Calculated properties

Crystal  Space group  Case  Functional  Result  experimental value
Rh3Ti  Pm-3m  -  WC  electronic density of states near the Fermi level (within about 0.4 eV) 0.913 states/eV per atom  -
Cu2Ni2NbTi  P-3m1  -  SCAN  electronic density of states near the Fermi level (within about 0.4 eV) 0.863 states/eV per atom  -
Cr2P (dichromium phosphide)  Fm-3m  -  r2SCAN  electronic density of states near the Fermi level (within about 0.4 eV) 0.662 states/eV per atom; spin polarization ratio near the Fermi energy -41.22 %; largest local spin magnetic moment μ_spin 2.956 μB  -
Ga2Zr6CN  C2/m  1 + 1 superlattice  r2SCAN  electronic density of states near the Fermi level (within about 0.4 eV) 0.576 states/eV per atom  -
ZnHf2N  Cmcm  -  PBEsol  electronic density of states near the Fermi level (within about 0.4 eV) 0.399 states/eV per atom  -
damiaoite (In2Pt)  -  -  r2SCAN+SOC  electronic density of states near the Fermi level (within about 0.4 eV) 0.370 states/eV per atom  -
Ag2Mg3Sr  P6/mmm  -  WC  electronic density of states near the Fermi level (within about 0.4 eV) 0.525 states/eV per atom  -
GaYSiGe  P4/mmm  2 + 2 superlattice  HSE06  electronic density of states near the Fermi level (within about 0.4 eV) 0.361 states/eV per atom  -
PtCuSc3  P2/c  2 + 2 superlattice  OFR2  electronic density of states near the Fermi level (within about 0.4 eV) 0.854 states/eV per atom  -
NiCoIr2Cr2  Pm  1 + 1 superlattice  r2SCAN  electronic density of states near the Fermi level (within about 0.4 eV) 0.937 states/eV per atom  -
C15 TaV2  Fd-3m  -  vdW-DF3-opt1  electronic density of states near the Fermi level (within about 0.4 eV) 1.284 states/eV per atom; VRH shear modulus G 38.55 GPa; aggregate Young's modulus Y (VRH) 109.0 GPa; C11 272.7 GPa; C12 180.7 GPa; C44 34.26 GPa  shear modulus 47.8 GPa (10 K, resonant ultrasound spectroscopy); TaV2 (alloy, Im-3m): Young's modulus 143.8 GPa (295 K, resonant ultrasound spectroscopy)
GaAlAu2Ba  Pmm2  1 + 1 superlattice  HSE06  electronic density of states near the Fermi level (within about 0.4 eV) 0.465 states/eV per atom  -
Pd3Mo  I4/mmm  -  r2SCAN-L  electronic density of states near the Fermi level (within about 0.4 eV) 0.784 states/eV per atom  -
Pt3PdCoNiSi3Ge3  Pm  1 + 1 superlattice  HSE12s  electronic density of states near the Fermi level (within about 0.4 eV) 0.122 states/eV per atom  -
SiTe2 (silicon ditelluride)  Pa-3  -  MS2  electronic density of states near the Fermi level (within about 0.4 eV) 0.567 states/eV per atom  -
PtSeS  P3m1  -  LDA  electronic density of states near the Fermi level (within about 0.4 eV) 0.186 states/eV per atom  -
Fe2NiCo  Imm2  -  LDA (VWN)  electronic density of states near the Fermi level (within about 0.4 eV) 1.479 states/eV per atom; spin polarization ratio near the Fermi energy 6.20 %; largest local spin magnetic moment μ_spin 1.958 μB  -
Ta2LuYN4  P-6m2  2 + 2 superlattice  PBEsol  electronic density of states near the Fermi level (within about 0.4 eV) 0.046 states/eV per atom  -
ZrNbC  P-3m1  4 + 4 superlattice  HSE06  electronic density of states near the Fermi level (within about 0.4 eV) 0.413 states/eV per atom  -
AuAgTa6  P4/mmm  1 + 1 superlattice  PBEsol  electronic density of states near the Fermi level (within about 0.4 eV) 0.864 states/eV per atom  -
AgBi  Pmma  -  r2SCAN  electronic density of states near the Fermi level (within about 0.4 eV) 0.405 states/eV per atom  -
A15 PtV3  Pm-3n  -  HSE06  electronic density of states near the Fermi level (within about 0.4 eV) 0.778 states/eV per atom  -
Ga2AuCuLa  I-4m2  -  WC  electronic density of states near the Fermi level (within about 0.4 eV) 0.591 states/eV per atom  -
Cu2MoTi3  P4/mmm  -  PBEsol  electronic density of states near the Fermi level (within about 0.4 eV) 1.102 states/eV per atom; VRH shear modulus G 44.23 GPa; aggregate Young's modulus Y (VRH) 121.0 GPa; C11 212.3 GPa; C12 135.4 GPa; C13 126.8 GPa  -